Simulation summary

When NaSrIn3P4 (space group P-43m) is calculated with MACE-MPA-0+D3(BJ) (machine-learned potential), the lowest ω_opt(Γ) (< 0 if imaginary) is 49.54 cm^-1.

When VRuSi (space group F-43m) (on the lattice of VNiSi) is calculated with MACE-MPA-0 (machine-learned potential), the lowest ω_opt(Γ) (< 0 if imaginary) is 323.1 cm^-1.

When WMoS2Se2 (space group P-6m2) (-1% biaxial strain in the (0001) plane) is calculated with PBE+D3(BJ), the lowest ω_opt(Γ) (< 0 if imaginary) is 30.76 cm^-1 and the ⟨ε_∞⟩ is 13.04.

We ran PBE+D3(BJ) on LaLuO3 (space group P3m1) and found that its lowest ω_opt(Γ) (< 0 if imaginary) is 100.8 cm^-1.

When buetschliite (K2CaC2O6) (-3% biaxial strain in the (10-10) plane, other dimensions held) is calculated with GGA-PBEsol, the lowest ω_opt(Γ) (< 0 if imaginary) is 66.95 cm^-1, the ⟨ε_∞⟩ is 2.685 and the polarization-averaged long-wavelength refractive index is 1.639. In experiments on unstrained K2CaC2O6 (R-3m), the refractive index is 1.453 (at 589 nm, along c).

When ordered Hg0.5Zn0.5Se (space group P3m1) is calculated with SevenNet-0 (machine-learned potential), the lowest ω_opt(Γ) (< 0 if imaginary) is 10.95 cm^-1.

When InGaPAs (space group R3m) (+0.5% biaxial strain in the (0001) plane) is calculated with PET-OMat-S (machine-learned potential), the lowest ω_opt(Γ) (< 0 if imaginary) is 52.54 cm^-1.

When GeSn2N4 (space group P2_1/m) (+1.8% shear strain between [100] and [010]) is calculated with MACE-MPA-0 (machine-learned potential), the lowest ω_opt(Γ) (< 0 if imaginary) is 67.29 cm^-1.

We ran PET-OMat-S+D3(BJ) (machine-learned potential) on CdCl2 (space group R-3m) (+1.5% biaxial strain in the (0001) plane, other dimensions held) and found that its lowest ω_opt(Γ) (< 0 if imaginary) is 121.7 cm^-1.

When AlB2As2P (space group P3m1) is calculated with MACE-MPA-0 (machine-learned potential), the lowest ω_opt(Γ) (< 0 if imaginary) is 41.82 cm^-1.

When ordered Ta0.5Nb0.5Te4 (space group P422) is calculated with GGA-PBE, the lowest ω_opt(Γ) (< 0 if imaginary) is 58.53 cm^-1.

We ran GGA-PBEsol on wurtzite BSb and found that its lowest ω_opt(Γ) (< 0 if imaginary) is 88.12 cm^-1.

When Ga4Al2PAs5 (space group P3m1) is calculated with MACE-MPA-0 (machine-learned potential), the lowest ω_opt(Γ) (< 0 if imaginary) is 38.45 cm^-1.

When ordered Si0.5Ge0.5 (space group P3m1) (-0.75% uniaxial strain along [0001]) is calculated with Tersoff (force field), the lowest ω_opt(Γ) (< 0 if imaginary) is 55.31 cm^-1.

We ran r²SCAN+D3(BJ) on Y3Sc4AlN8 (space group Pmmm) and found that its lowest ω_opt(Γ) (< 0 if imaginary) is 64.08 cm^-1.

We ran r²SCAN+D3(BJ)-ATM on t-Te (+1.6% uniaxial strain along [11-20]) and found that its lowest ω_opt(Γ) (< 0 if imaginary) is 86.08 cm^-1.

We ran SevenNet-l3i5 (machine-learned potential) on PbSi5C5Sn (space group Pm) and found that its lowest ω_opt(Γ) (< 0 if imaginary) is -33.67 cm^-1.

We ran MACE-MPA-0 (machine-learned potential) on ordered W0.5Mo0.5O3 (space group P42_12) and found that its lowest ω_opt(Γ) (< 0 if imaginary) is -186.6 cm^-1.

We ran GGA-PBEsol on Ga2CO (space group P-6m2) and found that its lowest ω_opt(Γ) (< 0 if imaginary) is 53.03 cm^-1.

We ran PET-OMat-S+D3(BJ) (machine-learned potential) on ordered Hf0.5Zr0.5Se2 (space group I-4m2) (+3% uniaxial strain along [001]) and found that its lowest ω_opt(Γ) (< 0 if imaginary) is 38.94 cm^-1.

When NaCaLaBr6 (space group P312) is calculated with GGA-PBE, the lowest ω_opt(Γ) (< 0 if imaginary) is 33.96 cm^-1.

We ran PET-OMat-S (machine-learned potential) on CrTaN2 (space group R-3m) and found that its lowest ω_opt(Γ) (< 0 if imaginary) is -209.8 cm^-1.

We ran DFT-LDA on ScAl3C3 (space group P6_3/mmc) (+2.25% biaxial strain in the (0001) plane) and found that its lowest ω_opt(Γ) (< 0 if imaginary) is -59.53 cm^-1.

When MgAg4Sb2 (space group R-3m) is calculated with PET-MAD-S 1.6 (machine-learned potential), the lowest ω_opt(Γ) (< 0 if imaginary) is 34.26 cm^-1.